First-principles data

BiNO2F6 (Cmmm), at 1.5 GPa
functional: r²SCAN+D3(BJ)
mean atomic volume: 13.0 A^3/atom

rhombohedral CLiNS (R3m)
functional: MS2
calculated E_gap: 4.87 eV

monoclinic F8InPt2 (C2/m)
functional: r²SCAN
mean atomic volume: 15.2 A^3/atom

orthorhombic PRu (Cmcm)
functional: HSE12s+SOC
near-Fermi-level density of states (DOS, window half-width ≈ 0.2 eV): 0.350 states/eV per atom
average band velocity magnitude at EF: 6.685 10⁵ m/s

tetragonal Cu6TaVZn4 (I4/mmm), at 5 GPa
functional: GGA-PBEsol
remark: without LO-TO splitting
highest optical phonon frequency at Γ: 296 1/cm

tiemannite (HgSe), -1% biaxial strain in the (111) plane
functional: GGA-PBEsol
mean atomic volume: 28.6 A^3/atom
experiment: unstrained HgSe (F-43m): volume 28.07 Å³/atom (diffraction)

Hf3NbC4 (Cmmm)
functional: r²SCAN
mass per unit volume: 11.57 g/cm^3
nearest-neighbor distance averaged over all atoms: 2.284 angstrom
length of lattice vector a: 6.507 angstrom
b: 9.182 angstrom
unit-cell edge length c: 3.249 angstrom
average nearest-neighbor distance at the 6-coordinate Nb site: 2.273 angstrom

Mg2TeO5 (Cmcm)
functional: r²SCAN+D3(BJ)-ATM
hole effective mass (harmonic mean over directions): 2.324 m_0

Cd5HgS4Se2 (P3m1)
functional: PET-OMAD-S+D3(BJ) (machine-learned potential)
elastic tensor component C44: 11.91 GPa
VRH Poisson's ratio: 0.394
vL (polycrystal): 3.727 km s⁻¹
transverse wave speed cT in a polycrystalline solid: 1.560 km s⁻¹
elastic Debye temperature θD: 179.3 K

Rb2ScAgCl6 (Fm-3m)
functional: r²SCAN
mean atomic volume: 27.8 A^3/atom

VWCN (Pmn21)
functional: r²SCAN
remark: doubtful
resistivity ρ at 300 K: 21.4 μΩ-cm

Cu2ZnPbSe4 (I-42m)
functional: MACE-MPA-0 (machine-learned potential)
remark: without LO-TO splitting
highest optical phonon frequency at Γ: 196 1/cm